BrOSc (Pmmn, No. 59) by r2SCAN+D3(BJ) -> mean atomic volume 20.2 Å³/atom [experimental value: volume = 20.36 Å³/atom (293 K, diffraction)]
NbW4S10 (niobium tungsten sulfide) (Cm, No. 8), two-dimensional crystal, 2L by HSE06+D3(BJ) -> vacuum work function 6.01 eV
intermetallic CaMgBi (I4/mmm, No. 139), (100) surface plane, 4.5-Å-thick slab by r2SCAN+SOC -> ionization potential 3.45 eV
intermetallic Nb5Cr4Fe (P4/mmm, No. 123), (110) surface plane, 4.3-Å-thick slab by PBEsol -> density of states within about 0.2 eV of the Fermi energy 1.328 states/eV per atom, spin polarisation in the vicinity of the Fermi level -9.22 %, maximum local spin moment 1.351 Bohr magnetons